Q: What does r²SCAN give for CuGeInSe4 (I-4, #82) (under biaxial strain of +2% in the (001) plane)?
A: The a-axis lattice constant is 5.920 Å, the c lattice constant is 10.44 Å, the mass density is 5.144 g/cc, the average distance from each atom to its closest neighbor is 2.424 Å, the distance from selenium to the closest atom in its first coordination shell is 2.384 Å and the maximum distance from Se to its first-shell neighbors is 2.625 Å.

Q: What does r²SCAN give for BaFe2SnO6 (P4/mmm)?
A: The magnetization M is 0.7 μB/atom.

Q: What does GGA-PBEsol give for B4Mn3W3 (Amm2, #38) ([001] axis strained uniaxially by +1%)?
A: The magnetization M is 0.5 μB/atom.

Task: estimate the GGA-PBE result for MgCdZnSe3 (P3m1).
Answer: second-order elastic constant C13 31.31 GPa, second-order elastic constant C33 85.10 GPa and second-order elastic constant C44 15.31 GPa

Task: estimate the revTPSS result for spinel O4Sc2Zn.
Answer: calculated Eg 3.0 eV

Q: What does DFT-LDA give for KNaNb2O6 (R3, #146)?
A: The formation energy is -3.0 eV/atom.

Task: estimate the Vashishta (force field) result for SiO2 (P3121) (at 5 GPa).
Answer: enthalpy with the P6222 phase taken as zero -40.78 meV atom⁻¹

Task: estimate the PET-MAD-S 1.6 (machine-learned potential) result for CdTe2Zn (P3m1, #156) (under biaxial strain of -1% in the (0001) plane).
Answer: softest optical mode frequency at q = 0 (negative if unstable) 35.80 cm^-1

Task: estimate the GGA-PBE result for Ga2Mn6NiRh6 (Fd-3m, #227).
Answer: calculated E_CBM − E_VBM over the mesh k-points only (may exceed the true Eg, taken as 0 if below 0.1 eV) 0.00 eV

Task: estimate the mBJ result for Bi2LiNaSe4 (P4mm, #99).
Answer: mh* (harmonic average over directions) 0.119 mₑ

Task: estimate the vdW-DF-cx result for AlGaO3 (I4/mcm, #140).
Answer: calculated Eg 0.4 eV
Experiment gives AlGaO3 (alloy, R-3c) a band gap of 6.45 eV (film, XPS energy-loss onset).

Q: What does LAK give for Au3PS4 (Pmn21, #31) (in the unit cell of Ag3PS4)?
A: The effective mass of electrons is 0.48 mₑ.

Task: estimate the GFN1-xTB (tight binding) result for Al5As5In2Sb2 (R3m, #160) (remark: without LO-TO splitting).
Answer: highest Γ-point phonon frequency 352 cm^-1

Task: estimate the GGA-PBEsol result for HfO6Sr2Ti (I4/m, #87).
Answer: formation energy -3.3 eV/atom

Q: What does GGA-PBEsol give for CoFe2 (Fmmm, #69) (under biaxial strain of +0.75% in the (010) plane)?
A: The calculated Eg is 0.0 eV.

Q: What does HSE06@PBE give for In4SSe2Te (P3m1, #156)?
A: The calculated Eg is 0.6 eV.

Q: What does r²SCAN give for HgSeTe7Zn7 (Pm, #6)?
A: The mh* (harmonic average over directions) is 0.270 mₑ.

Task: estimate the GGA-PBE result for AlN6Sc5 (C2/m, #12) ([100] axis strained uniaxially by +0.5%).
Answer: maximum distance from N to its first-shell neighbors 2.276 Å and mean transverse strain ε_trans -0.092 %

Q: What does r²SCAN give for La5LuO9 (Cm, #8)?
A: The ⟨d⟩ from the Lu site to its 7 NNs is 2.461 Å.

Task: estimate the PET-MAD-S 1.6 (machine-learned potential) result for Sb2Sn2Te5 (P-1, #2) (P-1-ordered, unlike-pair fraction 50%).
Answer: speed of sound (shear waves, polycrystal) 1.748 km/s and Debye temperature derived from elastic moduli 176.9 K

Task: estimate the GGA-PBEsol result for Al6N5P (P3m1, #156) (under biaxial strain of +2% in the (0001) plane).
Answer: (0001) out-of-plane strain -1.431 %

Task: estimate the PW91 result for Ag2NbO6Ta (R3, #146).
Answer: mh* (harmonic average over directions) 1.844 mₑ

Q: What does rev-vdW-DF2 give for GeMgO2 (Cmc21, #36)?
A: The volume is 12 A^3/atom.

Q: What does GGA-PBEsol give for CaSc2Sn2 (P4mm, #99) (pressurized to 2 GPa)?
A: The a-axis lattice constant is 4.837 Å, the c lattice constant is 6.841 Å, the mass density is 3.812 g/cc, the average distance from each atom to its closest neighbor is 2.840 Å, the distance from tin to the closest atom in its first coordination shell is 2.761 Å and the maximum distance from Sn to its first-shell neighbors is 2.965 Å.